Within M08-HX, orthorhombic Zn2SbN3 in Cmc21, orthorhombic (in the Zn2PN3 lattice) is found to have a calculated E_g (direct) of 5.559 eV. In experiments on Zn2SbN3 (alloy, P63mc), the band gap is 1.55 eV (film, 4.25 K, near-band-edge photoluminescence). Within r2SCAN+rVV10, triclinic Hf2SSe3 in P-1, triclinic is found to have a calculated E_g (direct) of 0.815 eV. Experimentally, Hf2SSe3 (alloy, P-3m1) has a band gap of 1.35 eV (300 K, optical absorption edge). Within TPSSh, tetragonal CaMgBiH in P4/nmm, tetragonal is found to have a calculated E_g (direct) of 1.246 eV. Within AK13, monoclinic SnSi4O9 in C2, monoclinic is found to have a calculated E_g (direct) of 4.558 eV. Within DD-r2SCANH, rhombohedral RbRhSe2 in R-3m, rhombohedral is found to have a calculated E_g (direct) of 1.734 eV. Within HLE17, cubic Rb2MgCdF6 in Fm-3m, cubic (+1.5% isotropic strain within the (001) plane) is found to have a calculated E_g (direct) of 6.724 eV. K2HOCl in P21/m (-1% uniaxial strain along [001]) was studied in PBEsol+D3(BJ), where its calculated E_g (direct) equals 3.824 eV. tetragonal BaLaS2F in P4/nmm, tetragonal was studied in HSE06 hybrid DFT, where its calculated E_g (direct) equals 1.327 eV.